Simulation summary

Task: estimate the DFT-PBEsol result for a slab cut parallel to the (11-20) plane of KBiS2 (approximately 10 Å thick, with Na on the outermost K sites).
Answer: CBM depth below vacuum 3.73 eV

Experimentally, ZrO2 (phase not stated) has an electron affinity of 2.07 eV.
Q: What does DFT-PBE give for the (001) surface of monoclinic ZrO2 (space group P21/c) (5.2 Å film)?
A: The CBM depth below vacuum is 2.92 eV.

Q: What does PBE+D3(BJ) give for a sheet of InGaSe2 (space group P-3m1) (3 layers) (remark: doubtful)?
A: The CBM depth below vacuum is 4.69 eV.

Q: What does DFT-PBEsol give for pyrite-type NiS2 (110) (d_slab = 3.9 Å)?
A: The CBM depth below vacuum is 5.32 eV.

Task: estimate the DFT (LDA) result for a two-dimensional structure of BiInSb2Te6 (space group Cm, #8) (1-layer-thick film) (remark: doubtful).
Answer: CBM depth below vacuum 4.65 eV

Q: What does PBE+D3(BJ) give for ordered InAs0.6Sb0.4 (11-20) (space group R3m, #160) (d_slab = 4.4 Å)?
A: The CBM depth below vacuum is 3.62 eV.

Task: estimate the MS2 result for ordered Ge0.5Si0.5O2 (010) (space group Cmmm, #65) (d_slab = 9.2 Å).
Answer: CBM depth below vacuum 5.26 eV

Task: estimate the DFT-PBEsol result for a (001) film of HfO2 (about 8 Å thick, with V for the outermost Hf).
Answer: CBM depth below vacuum 4.14 eV

Q: What does DFT-PBE give for the (010) surface of MgCd2ZnTe4 (space group Cm) (6.9 Å film)?
A: The CBM depth below vacuum is 3.67 eV.

As measured, the (100) surface of Ga2O3 (C2/m) has an electron affinity of 4 eV (single crystal, (100) face, photoemission spectroscopy).
Q: What does DFT-PBEsol give for monoclinic Ga2O3 (100) (d_slab = 17.9 Å)?
A: The CBM depth below vacuum is 4.87 eV.

Q: What does HSE06@PBE give for ordered Hf0.5Zr0.5O2 (100) (space group Pmmn, #59) (d_slab = 5.4 Å)?
A: The CBM depth below vacuum is 1.53 eV.

Q: What does DFT-PBEsol give for ordered GaP0.8Sb0.2 (100) (space group Imm2, #44) (d_slab = 6.0 Å)?
A: The CBM depth below vacuum is 4.82 eV.

Q: What does DFT-HSE06 give for GaAlInP3 (11-20) (space group P3m1, #156) (d_slab = 9.9 Å)?
A: The CBM depth below vacuum is 4.16 eV.

Task: estimate the DFT (LDA) result for ordered Cd0.5Zn0.5S (11-20) (space group R3m, #160) (d_slab = 5.9 Å).
Answer: CBM depth below vacuum 4.06 eV

Task: estimate the DFT-PBE result for the (100) surface of In4GaAs5 (space group Imm2) (8.6 Å film).
Answer: CBM depth below vacuum 4.08 eV

Q: What does DFT-PBE give for CrVO4-III (110) (d_slab = 4.6 Å)?
A: The CBM depth below vacuum is 6.13 eV.

Task: estimate the DFT-PBEsol result for selenium substituting for bromine in a sheet of LiO4Br (1 in every 4 substituted).
Answer: CBM depth below vacuum 8.21 eV

Task: estimate the DFT-PBEsol result for K2PdO2 (010) (space group Immm, #71) (d_slab = 7.9 Å).
Answer: CBM depth below vacuum 2.24 eV

Task: estimate the DFT-PBE result for ordered Mg0.2Zn0.8Te (11-20) (space group R3m, #160) (d_slab = 8.8 Å).
Answer: CBM depth below vacuum 3.50 eV

Q: What does DFT-HSE06 give for a two-dimensional structure of GeSb2Se2Te2 (space group R3m, #160) (2 monolayers) (remark: doubtful)?
A: The CBM depth below vacuum is 5.59 eV.

Q: What does DFT-PBEsol give for Cd2PI (11-20) (space group R3m, #160) (d_slab = 4.3 Å)?
A: The CBM depth below vacuum is 3.46 eV.

Task: estimate the HSE06@PBE result for GaAl2P2As (11-20) (space group P3m1, #156) (d_slab = 7.8 Å).
Answer: CBM depth below vacuum 4.02 eV

Q: What does HSE06@PBE give for ordered Hg0.5Zn0.5S (11-20) (space group P3m1, #156) (d_slab = 3.9 Å)?
A: The CBM depth below vacuum is 3.56 eV.

Q: What does DFT-r2SCAN give for a two-dimensional structure of HfSnSe4 (space group C2/m, #12) (2 monolayers)?
A: The CBM depth below vacuum is 5.25 eV.

Task: estimate the DFT-PBE result for BNbO4 (110) (space group I41/amd, #141) (d_slab = 4.4 Å).
Answer: CBM depth below vacuum 5.44 eV

Q: What does DFT-PBEsol give for YAlO3 (11-20) (space group R-3c, #167) (d_slab = 5.3 Å)?
A: The CBM depth below vacuum is 2.34 eV.

Task: estimate the revPBE result for ordered Cd0.5Zn0.5S0.5Se0.5 (11-20) (space group P3m1, #156) (d_slab = 6.2 Å).
Answer: CBM depth below vacuum 3.79 eV

Q: What does r2SCAN+D3(BJ)-ATM give for the (11-20) surface of ilmenite-type MgSnO3 (space group R-3) (8.0 Å film)?
A: The CBM depth below vacuum is 5.08 eV.

Experiment gives PbS (Fm-3m) an electron affinity of 4.6 eV (300 K).
Task: estimate the WC result for a (001) slab of galena (PbS) (d_slab = 12.0 Å).
Answer: CBM depth below vacuum 3.29 eV

Q: What does DFT-HSE06 give for a two-dimensional structure of TaRhS4?
A: The CBM depth below vacuum is 5.34 eV.

Q: What does DFT-PBE give for ordered Sn0.25Si0.75 (11-20) (space group R3m, #160) (H-capped slab of thickness 8.1 Å)?
A: The CBM depth below vacuum is 3.52 eV.

Task: estimate the DFT (LDA) result for Sr2CaF6 (11-20) (space group P-3m1, #164) (d_slab = 7.9 Å).
Answer: CBM depth below vacuum 1.13 eV